DFT results

ZnBeGeS4 (space group I-4, no. 82) by HSE06 => theoretical energy band gap 3.55 eV
MgUB2O7 (space group Pbcm, no. 57) by r2SCAN => high-frequency dielectric constant ε_∞ 3.02, min. optical phonon freq. 34 cm⁻¹, maximum zone-center phonon frequency with LO-TO splitting 1518 cm⁻¹, Pekar factor 1/ε_∞ − 1/ε_0 0.185
SrHg2Sn2 (space group I4/mmm, no. 139), wavelength: 800, thickness: 10 by PBEsol, for the best-conducting or the mean polarisation => lowest plasmon excitation energy (polarization-averaged or polarized along the best-conducting direction) 10.36 eV
Y3GaO6 (space group Cmc21) by r2SCAN => average volume per atom 13.3 A^3/atom
CaTiF6 (space group R-3, no. 148) by r2SCAN => average volume per atom 16.7 A^3/atom [experiment: CaTiF6 (R-3m): volume 16.99 Å³/atom (diffraction)]
LiTh3AsO5 (space group P4/nmm) by r2SCAN => net magnetization 0.00 μB per atom
tetragonal SiS2 (space group I-42d, no. 122) by PBEsol => E_f -0.65 eV per atom [experiment: SiS2 (Ibam): formation enthalpy -250.6 kJ/mol, or -0.8658 eV/atom (298 K)]
LiZnSb (space group F-43m, no. 216) by r2SCAN => electron effective mass 0.14 m0